Q: What does r2SCAN give for a neutral P-on-Rh antisite defect (site 2 of 2) in Rh₂LaP₂ in P3₂21 (30-atom supercell)?
A: The density of states within about 0.4 eV of the Fermi level is 0.498 states/eV per atom.

Q: What does HSE06 give for a neutral vacancy on the Rb sublattice in ordered Cs₀.₅Rb₀.₅MgBi in P4mm (24-atom supercell)?
A: The calculated widest gap near the Fermi level is 0.967 eV and the calculated gap between filled and empty levels is 0.000 eV.

Q: What does HSE06 give for a neutral Au vacancy (site 3 of 4) in Au4InSi in P-1 (36-atom cell, from the pure elements) (remark: doubtful: it includes the strain energy of another functional's geometry)?
A: The formation energy is 0.45 eV.

Q: What does PBE0@PBE give for a wolframite-type WMgO₄(001) slab in P2/c (7.4 Å thin film)?
A: The calculated smallest direct gap is 5.434 eV.
In the lab, bulk WMgO4 (P2/c) shows a band gap of 4.95 eV (77 K, excitation threshold of thermally stimulated luminescence).

Task: estimate the PBEsol result for In₄Rh₅Nb in P4/mmm.
Answer: density of states within about 0.2 eV of the Fermi level 0.541 states/eV per atom, shear modulus (Hill average) 69.05 GPa, Young's modulus (Hill average) 184.2 GPa, elastic constant C11 265.2 GPa, elastic constant C12 123.5 GPa and elastic constant C13 162.3 GPa

Task: estimate the HISS result for a MnSi₂(001) slab in I4/mmm (7.3 Å thin film) (remark: doubtful: it includes the strain energy of another functional's geometry).
Answer: surface energy 1.40 J/m2

Q: What does SOGGA give for PbCa in P4/mmm (remark: doubtful)?
A: The mean Fermi velocity is 9.136 10⁵ m/s.

Q: What does optPBE-vdW give for Ag12Zn3Ga in P4/mmm?
A: The density of states within about 0.4 eV of the Fermi level is 0.288 states/eV per atom.

Q: What does r2SCAN+D4 give for a Sr₂Ba₅(112̄0) slab in R3̄m (6.8 Å thin film)?
A: The density of states within about 0.2 eV of the Fermi level is 1.305 states/eV per atom.

Task: estimate the HSE06 result for a HCoOCl(112̄0) slab in P6₃mc (6.6 Å thin film).
Answer: electron affinity 3.64 eV

Q: What does PBEsol give for RuTiScLaO₆ in R3 (remark: doubtful: the cell and its end members may not have kept one structure)?
A: The energy of mixing from LaScTi2O6 and LaScRu2O6 in the R3 structure is -110.0 meV/atom.

Q: What does LDA give for a sheet of Sb3AsS6 in Pmc21 (2 layers) (remark: doubtful)?
A: The electron affinity is 5.07 eV.